formula, symmetry, case, theory, remark, calculated Eg^dir [eV], measured
Ga2PAs, P3m1, +4.5% shear strain between [11-20] and [1-100], HSE06@PBE, -, 1.416, "GaP0.5As0.5 (alloy, F-43m): smallest direct gap 2.04 eV (polycrystal, 1e+17 carriers per cm³, 300 K, electroreflectance)"
trigonal In₂PAs, "P3m1, trigonal", -, WC, doubtful: the gap is so narrow that the bands may be crossed or inverted, 0.115, -
cubic TiO₂, "Fd3̄m, cubic", +2.25% biaxial strain in the (001) plane, GW (G₀W₀@PBE), -, 5.528, "unstrained TiO2 (anatase, I41/amd): smallest direct gap 3.98 eV (experiment quoted from earlier work)"
AgInMo2O8, I-4, -, HSE06@PBE, -, 2.577, -
tetragonal LaTeCl, "P4/nmm, tetragonal", -2.4% uniaxial strain along [110], SCAN, -, 0.918, -
zincblende PbTe, "F4̄3m, cubic", -, B3PW91, -, 1.765, "PbTe (rocksalt, Fm-3m): smallest direct gap 0.32 eV (300 K, direct)"
rhombohedral TiBaO₃, "R3m, rhombohedral", +2% biaxial strain in the (0001) plane, GW (G₀W₀@PBEsol), -, 4.912, "unstrained TiBaO3 (tetragonal, P4mm): smallest direct gap 3.05 eV (single crystal, 298 K, from k^2 extrapolation, optical absorption edge)"
monoclinic ZrHf₃Se₈, "P2/m, monoclinic", +0.75% biaxial strain in the (100) plane, HSE06@PBE, -, 1.167, -
trigonal PtS₂, "P3̄m1, trigonal", -, r2SCAN, doubtful: the gap is so narrow that the bands may be crossed or inverted, 0.848, -
BaBrI, F-43m, on the lattice of BaClI, HSE06@PBE, -, 5.064, unstrained BaBrI (Pnma): band gap 5.58 eV (measured exciton peak)
ScSbSeTe₂, -, 2D sheet, HSE06, -, 1.563, -
trigonal Al₃InN₄, "P3m1, trigonal", at 15 GPa, PBE+D3(BJ), -, 1.619, -
cubic Lu₂Si₂O₇, "Fd3̄m, cubic", +0.5% uniaxial strain along [110], HSE06@PBE, -, 7.354, "unstrained Lu2Si2O7 (C2/m): optical gap 7.15 eV (10 K, exciton peak in synchrotron VUV luminescence excitation)"
TiZrPtS₆, -, "2D sheet, +0.75% biaxial strain in its plane", GLLB-SC, -, 2.001, -
BN, Fmm2, -3% uniaxial strain along [010], r2SCAN+rVV10, -, 5.171, "BN (hexagonal (h-BN), P63/mmc): smallest direct gap 6.4 eV (film, 300 K, photocurrent spectroscopy)"
tetragonal AgCsO, "I4/mmm, tetragonal", started as I-4m2, HSE06@PBE, -, 2.954, -